{"compound": "EuCa3P2Br2", "space_group": "Pm, No. 6", "method": "PBEsol", "crystal density [g cm⁻³]": 3.884, "nearest-neighbor distance averaged over all atoms [angstrom]": 2.892, "unit-cell parameter a [angstrom]": 7.253, "lattice parameter b [angstrom]": 4.186, "unit-cell edge length c [angstrom]": 7.365, "angle between the a and c axes of the conventional cell [°]": 109.2}
{"compound": "V8SeS3", "space_group": "I4mm, No. 107", "method": "r²SCAN+D3(BJ)", "crystal density [g cm⁻³]": 5.611, "nearest-neighbor distance averaged over all atoms [angstrom]": 2.417, "unit-cell parameter a [angstrom]": 4.351, "unit-cell edge length c [angstrom]": 18.21, "average nearest-neighbor distance around Se (CN = 5) [angstrom]": 2.527, "average nearest-neighbor distance around S (CN = 5) [angstrom]": 2.386}
{"compound": "FeTi3Sc3Sb2", "space_group": "P-62m, No. 189", "method": "PBEsol", "crystal density [g cm⁻³]": 5.548, "nearest-neighbor distance averaged over all atoms [angstrom]": 2.696, "unit-cell parameter a [angstrom]": 7.264, "unit-cell edge length c [angstrom]": 3.785, "average nearest-neighbor distance around Sb (CN = 9) [angstrom]": 2.929}
{"compound": "Al2GaIn3As5P", "space_group": "Cm, No. 8", "method": "HSE06", "crystal density [g cm⁻³]": 4.837, "nearest-neighbor distance averaged over all atoms [angstrom]": 2.471, "unit-cell parameter a [angstrom]": 13.72, "lattice parameter b [angstrom]": 4.133, "unit-cell edge length c [angstrom]": 11.71, "angle between the a and c axes of the conventional cell [°]": 115.3}
{"compound": "ZnMg3Ba4Ge4", "space_group": "Imm2, No. 44", "method": "r2SCAN", "crystal density [g cm⁻³]": 4.493, "nearest-neighbor distance averaged over all atoms [angstrom]": 2.957, "unit-cell parameter a [angstrom]": 4.655, "lattice parameter b [angstrom]": 19.26, "unit-cell edge length c [angstrom]": 8.065, "average nearest-neighbor distance around Zn (CN = 3) [angstrom]": 2.649}
{"compound": "Pd5Yb", "space_group": "P6/mmm, No. 191", "method": "r2SCAN", "crystal density [g cm⁻³]": 11.08, "nearest-neighbor distance averaged over all atoms [angstrom]": 2.711, "unit-cell parameter a [angstrom]": 5.243, "unit-cell edge length c [angstrom]": 4.439, "average nearest-neighbor distance around Pd (CN = 6) [angstrom]": 2.660}
{"compound": "Nb3VS8", "space_group": "Imm2", "method": "r²SCAN+D3(BJ)", "crystal density [g cm⁻³]": 4.285, "nearest-neighbor distance averaged over all atoms [angstrom]": 2.440, "unit-cell parameter a [angstrom]": 3.309, "lattice parameter b [angstrom]": 24.01, "unit-cell edge length c [angstrom]": 5.719, "average nearest-neighbor distance around Nb (CN = 6) [angstrom]": 2.466}
{"compound": "Ni3Cr3Ca2SrP6", "space_group": "F222, No. 22", "method": "r2SCAN", "crystal density [g cm⁻³]": 4.637, "nearest-neighbor distance averaged over all atoms [angstrom]": 2.415, "unit-cell parameter a [angstrom]": 5.377, "lattice parameter b [angstrom]": 11.32, "unit-cell edge length c [angstrom]": 16.13, "average nearest-neighbor distance around Sr (CN = 22) [angstrom]": 3.449}
{"compound": "Pd2WHfSi2", "space_group": "Pmn2_1, No. 31", "method": "PBEsol", "crystal density [g cm⁻³]": 11.76, "nearest-neighbor distance averaged over all atoms [angstrom]": 2.484, "unit-cell parameter a [angstrom]": 3.729, "lattice parameter b [angstrom]": 6.416, "unit-cell edge length c [angstrom]": 7.450, "average nearest-neighbor distance around W (CN = 15) [angstrom]": 2.957}
{"compound": "Ca4Zn2N2BiSb", "space_group": "Pm", "method": "r2SCAN", "crystal density [g cm⁻³]": 4.858, "nearest-neighbor distance averaged over all atoms [angstrom]": 2.248, "unit-cell parameter a [angstrom]": 6.931, "lattice parameter b [angstrom]": 4.046, "unit-cell edge length c [angstrom]": 8.340, "angle between the a and c axes of the conventional cell [°]": 108.2}
{"compound": "NbHf5B4", "space_group": "P4/m, No. 83", "method": "r2SCAN", "crystal density [g cm⁻³]": 12.01, "nearest-neighbor distance averaged over all atoms [angstrom]": 2.276, "unit-cell parameter a [angstrom]": 6.421, "unit-cell edge length c [angstrom]": 3.450, "average nearest-neighbor distance around Nb (CN = 6) [angstrom]": 2.738, "average nearest-neighbor distance around Hf (CN = 6) [angstrom]": 2.610}
{"compound": "Fe5S4", "space_group": "I4/m, No. 87", "method": "PBEsol", "crystal density [g cm⁻³]": 6.231, "nearest-neighbor distance averaged over all atoms [angstrom]": 2.134, "unit-cell parameter a [angstrom]": 8.068, "unit-cell edge length c [angstrom]": 3.337, "average nearest-neighbor distance around Fe (CN = 7) [angstrom]": 2.358}
{"compound": "TaNb3Ni8Cu4", "space_group": "Fmm2", "method": "r2SCAN", "crystal density [g cm⁻³]": 9.919, "nearest-neighbor distance averaged over all atoms [angstrom]": 2.497, "unit-cell parameter a [angstrom]": 8.608, "lattice parameter b [angstrom]": 10.42, "unit-cell edge length c [angstrom]": 8.836, "average nearest-neighbor distance around Nb (CN = 12) [angstrom]": 2.607}
{"compound": "Cd4IBr7", "space_group": "Pm, No. 6", "method": "HSE06+D3", "crystal density [g cm⁻³]": 5.069, "nearest-neighbor distance averaged over all atoms [angstrom]": 2.808, "unit-cell parameter a [angstrom]": 7.010, "lattice parameter b [angstrom]": 4.061, "unit-cell edge length c [angstrom]": 13.28, "angle between the a and c axes of the conventional cell [°]": 100.1}
{"compound": "BaGeAs2", "space_group": "I-42d, No. 122", "method": "r2SCAN", "crystal density [g cm⁻³]": 5.242, "nearest-neighbor distance averaged over all atoms [angstrom]": 2.659, "unit-cell parameter a [angstrom]": 7.476, "unit-cell edge length c [angstrom]": 8.157, "average nearest-neighbor distance around As (CN = 2) [angstrom]": 2.437}
{"compound": "BaSnSO2", "space_group": "P4/mmm", "method": "r2SCAN", "crystal density [g cm⁻³]": 5.946, "nearest-neighbor distance averaged over all atoms [angstrom]": 2.368, "average nearest-neighbor distance around O (CN = 2) [angstrom]": 2.118, "average nearest-neighbor distance around S (CN = 2) [angstrom]": 2.490}
{"compound": "AlAu4Ag4", "space_group": "Cm, No. 8", "method": "r2SCAN", "crystal density [g cm⁻³]": 13.45, "nearest-neighbor distance averaged over all atoms [angstrom]": 2.801, "unit-cell parameter a [angstrom]": 12.14, "lattice parameter b [angstrom]": 4.146, "unit-cell edge length c [angstrom]": 8.616, "angle between the a and c axes of the conventional cell [°]": 134.8}
{"compound": "AgAuCu2In8", "space_group": "I4/mmm", "method": "r2SCAN", "crystal density [g cm⁻³]": 8.389, "nearest-neighbor distance averaged over all atoms [angstrom]": 2.752, "unit-cell parameter a [angstrom]": 6.385, "unit-cell edge length c [angstrom]": 13.11, "average nearest-neighbor distance around Au (CN = 8) [angstrom]": 2.851, "average nearest-neighbor distance around Ag (CN = 8) [angstrom]": 2.847}
{"compound": "Ga4AlBN4BiSb", "space_group": "Cm", "method": "r2SCAN", "crystal density [g cm⁻³]": 6.532, "nearest-neighbor distance averaged over all atoms [angstrom]": 1.939, "unit-cell parameter a [angstrom]": 6.264, "lattice parameter b [angstrom]": 10.08, "unit-cell edge length c [angstrom]": 6.239, "angle between the a and c axes of the conventional cell [°]": 114.8}
{"compound": "BiSbSSeTe", "space_group": "Pm, No. 6", "method": "HSE06+D3", "crystal density [g cm⁻³]": 6.413, "nearest-neighbor distance averaged over all atoms [angstrom]": 2.764, "unit-cell parameter a [angstrom]": 7.136, "lattice parameter b [angstrom]": 4.106, "unit-cell edge length c [angstrom]": 10.41, "angle between the a and c axes of the conventional cell [°]": 104.9}
{"compound": "Sn2Rh6Ti3Ge", "space_group": "Immm, No. 71", "method": "r2SCAN", "crystal density [g cm⁻³]": 9.849, "nearest-neighbor distance averaged over all atoms [angstrom]": 2.649, "unit-cell parameter a [angstrom]": 4.093, "lattice parameter b [angstrom]": 7.172, "unit-cell edge length c [angstrom]": 12.30, "average nearest-neighbor distance around Sn (CN = 12) [angstrom]": 2.819}
{"compound": "CoC4N6 (cobalt(II) dicyanamide)", "space_group": "P4_2/mnm, No. 136", "method": "r²SCAN+rVV10", "crystal density [g cm⁻³]": 1.993, "nearest-neighbor distance averaged over all atoms [angstrom]": 1.272, "unit-cell parameter a [angstrom]": 6.537, "unit-cell edge length c [angstrom]": 7.448, "average nearest-neighbor distance around Co (CN = 4) [angstrom]": 2.052}
{"compound": "Sr-åkermanite (Sr2MgSi2O7)", "space_group": "P-421m", "method": "HSE06", "crystal density [g cm⁻³]": 3.660, "nearest-neighbor distance averaged over all atoms [angstrom]": 1.804, "unit-cell parameter a [angstrom]": 8.024, "unit-cell edge length c [angstrom]": 5.183, "average nearest-neighbor distance around Sr (CN = 8) [angstrom]": 2.674, "measured": "a = 8.011, c = 5.164 Å (295 K, powder XRD)"}
{"compound": "NbTaIn2O8", "space_group": "P2, No. 3", "method": "PBEsol", "crystal density [g cm⁻³]": 7.231, "nearest-neighbor distance averaged over all atoms [angstrom]": 1.961, "unit-cell parameter a [angstrom]": 4.845, "lattice parameter b [angstrom]": 5.803, "unit-cell edge length c [angstrom]": 5.159, "angle between the a and c axes of the conventional cell [°]": 91.15}
{"compound": "SrYAu2Al2", "space_group": "Pmn21", "method": "r2SCAN", "crystal density [g cm⁻³]": 7.816, "nearest-neighbor distance averaged over all atoms [angstrom]": 2.801, "unit-cell parameter a [angstrom]": 4.548, "lattice parameter b [angstrom]": 7.491, "unit-cell edge length c [angstrom]": 7.788, "average nearest-neighbor distance around Sr (CN = 16) [angstrom]": 3.423}
{"compound": "ReRa2AgS5O", "space_group": "I4mm, No. 107", "method": "r2SCAN", "crystal density [g cm⁻³]": 6.596, "nearest-neighbor distance averaged over all atoms [angstrom]": 2.464, "unit-cell parameter a [angstrom]": 6.931, "unit-cell edge length c [angstrom]": 9.667, "average O nearest-neighbor distance [angstrom]": 1.804, "average S nearest-neighbor distance [angstrom]": 2.342}
{"compound": "AuAg4Pd5Mg2", "space_group": "Cm, No. 8", "method": "r2SCAN", "crystal density [g cm⁻³]": 10.39, "nearest-neighbor distance averaged over all atoms [angstrom]": 2.782, "unit-cell parameter a [angstrom]": 11.92, "lattice parameter b [angstrom]": 4.066, "unit-cell edge length c [angstrom]": 8.890, "angle between the a and c axes of the conventional cell [°]": 116.2}
{"compound": "Ta2MgSe3S", "space_group": "Pmn2_1, No. 31", "method": "r2SCAN", "crystal density [g cm⁻³]": 7.805, "nearest-neighbor distance averaged over all atoms [angstrom]": 2.535, "unit-cell parameter a [angstrom]": 3.479, "lattice parameter b [angstrom]": 5.953, "unit-cell edge length c [angstrom]": 13.46, "average nearest-neighbor distance around S (CN = 4) [angstrom]": 2.490}
{"compound": "Sn3SiO8", "space_group": "P3", "method": "HSE06", "crystal density [g cm⁻³]": 3.232, "nearest-neighbor distance averaged over all atoms [angstrom]": 1.791, "unit-cell parameter a [angstrom]": 5.553, "unit-cell edge length c [angstrom]": 9.854, "average nearest-neighbor distance around Si (CN = 4) [angstrom]": 1.618, "average nearest-neighbor distance around Sn (CN = 4) [angstrom]": 1.922}
{"compound": "CaBiTeSeBr", "space_group": "C2/m", "method": "r2SCAN", "crystal density [g cm⁻³]": 5.210, "nearest-neighbor distance averaged over all atoms [angstrom]": 2.847, "unit-cell parameter a [angstrom]": 14.18, "lattice parameter b [angstrom]": 4.255, "unit-cell edge length c [angstrom]": 11.36, "angle between the a and c axes of the conventional cell [°]": 94.98}
{"compound": "Sn4IrCo3Mg4", "space_group": "I-42m, No. 121", "method": "PBEsol", "crystal density [g cm⁻³]": 7.160, "nearest-neighbor distance averaged over all atoms [angstrom]": 2.621, "unit-cell parameter a [angstrom]": 5.899, "unit-cell edge length c [angstrom]": 12.54, "average nearest-neighbor distance around Co (CN = 12) [angstrom]": 2.759, "average nearest-neighbor distance around Ir (CN = 12) [angstrom]": 2.778}
{"compound": "AlIn5As2P2Sb2", "space_group": "Pm, No. 6", "method": "r2SCAN", "crystal density [g cm⁻³]": 5.088, "nearest-neighbor distance averaged over all atoms [angstrom]": 2.572, "unit-cell parameter a [angstrom]": 7.505, "lattice parameter b [angstrom]": 4.332, "unit-cell edge length c [angstrom]": 10.60, "angle between the a and c axes of the conventional cell [°]": 90.00}